trigonal ordered Sn0.5Ge0.5C3 (space group No. 156) was studied in MS1 (remark: doubtful: it includes the strain energy of another functional's geometry), where its formation enthalpy equals 1.32 eV/atom.
Bi3SbSe4Te2 (space group Cm) was studied in rVV10, where its volume equals 31.5 Å3/atom.
Within DFT-PBEsol, monoclinic AgSbO3 (space group No. 12) (remark: without LO-TO splitting) is found to have a top zone-centre optical mode of 628 cm⁻¹.
tetragonal SrMgCuSi2 (space group No. 119) was studied in DFT-PBEsol, where its formation enthalpy equals -0.35 eV/atom.
Within vdW-DF2, trigonal Se (space group No. 152) (-2.25% (10-10) biaxial strain, out-of-plane dimension fixed) is found to have an elastic strain energy of 6.215 meV per atom and a mean in-plane stress (negative in compression) of -1.437 GPa.
Within TM, rhombohedral Cs2KAl3Bi3H3 (space group No. 146) is found to have a direction-averaged hole mass mh (harmonic mean) of 0.121 m_e.
Ti2PdPtZn2In2 (space group P-4m2) was studied in DFT-r2SCAN, where its volume equals 16.4 Å3/atom.
Within DFT-r2SCAN, cubic MgInGa4S8 (space group No. 216) (under uniaxial strain of -3% in the [111] direction, other dimensions fixed) (remark: without LO-TO splitting) is found to have a top zone-centre optical mode of 399 cm⁻¹.
Within PET-OMAD-S (machine-learned potential), hexagonal Zr3Pt2RhZn3 (space group No. 189) is found to have a bulk modulus K of 150 GPa.
tetragonal MgGeSb2 (space group No. 122) (at 1.5 GPa) was studied in LDA+SOC, where its calculated smallest direct gap equals 0.321 eV.
Within HSEsol, monoclinic ordered CdS0.25Se0.25Te0.5 (space group No. 8) is found to have a me* of 0.11 m_e.
Experimentally, SrO (rock salt, Fm-3m) has a formation enthalpy of -141 kcal/mol. Within DFT-r2SCAN, zinc-blende SrO is found to have a formation enthalpy of -2.77 eV/atom.
rhombohedral KSbTe2 (space group No. 166) was studied in PET-OMAD-S+D3(BJ) (machine-learned potential), where its elastic tensor component C44 equals 25.12 GPa, its Hill-averaged Poisson ratio equals 0.271, its polycrystalline P-wave velocity equals 3.340 km s⁻¹, its polycrystalline transverse sound velocity equals 1.871 km s⁻¹ and its Debye temperature from elastic constants equals 193.7 K.
Within mTASK, cubic KTlGeCl6 (space group No. 216) is found to have a calculated Eg of 3.74 eV.
orthorhombic W2Ru5Ir (space group No. 38) was studied in DFT-PBEsol, where its bulk modulus K equals 350 GPa.
Within DFT-PBEsol, cubic ZnRh2 (space group No. 227) is found to have a lowest Γ-point phonon frequency excluding acoustic modes (imaginary reported as negative) of -129.1 cm⁻¹.
Measurements on unstrained Sr3V2O8 (R-3m) find an optical gap of 3.75 eV (powder, diffuse reflectance edge). Within DFT-HSE06, palmierite-type Sr3V2O8 (biaxial ε∥ = -3.6%, (0001) plane) is found to have a calculated Eg of 5.31 eV.
hexagonal LaCoZn (space group No. 187) was studied in DFT-r2SCAN (remark: doubtful: a missing or small moment may come from starting with too little spin, or none), where its formation enthalpy equals -0.01 eV/atom.
Within GFN1-xTB (tight binding), cubic Ru7Cu (space group No. 225) is found to have a G_VRH of 106.9 GPa, a modulus of elasticity (Hill average) of 269.7 GPa, an elastic tensor component C11 of 295.0 GPa, an elastic tensor component C12 of 134.7 GPa, an elastic tensor component C44 of 129.7 GPa and a Hill-averaged Poisson ratio of 0.261.
Within DFT-r2SCAN, rhombohedral Ag2MgSnCl6 (space group No. 146) (remark: without LO-TO splitting) is found to have a top zone-centre optical mode of 249 cm⁻¹.
Within DFT-r2SCAN, orthorhombic RuIn2 (space group No. 70) (at 3 GPa) is found to have a calculated Eg of 0.00 eV.
cubic Tl2SCl6 (space group No. 225) was studied in DFT-HSE06, where its calculated Eg equals 2.98 eV.
Within r2SCAN+D3(BJ), monoclinic ordered Zr0.5Ti0.5Te2 (space group No. 12) (at 1 GPa) is found to have a lattice parameter a of 14.64 Å, a length of lattice vector b of 3.850 Å, a lattice parameter c of 6.697 Å, a calculated density of 6.410 g/cm3, an average nearest-neighbor distance of 2.797 Å and a shortest bond length from Ti to its first coordination sphere of 2.783 Å.
Within r2SCAN+D3(BJ), rhombohedral ScCuS2 (space group No. 166) is found to have a mean clamped-ion dielectric constant of 6.644, a static refractive index n(0) averaged over directions of 2.578 and a linear birefringence (e-ray index minus o-ray index) of 0.139.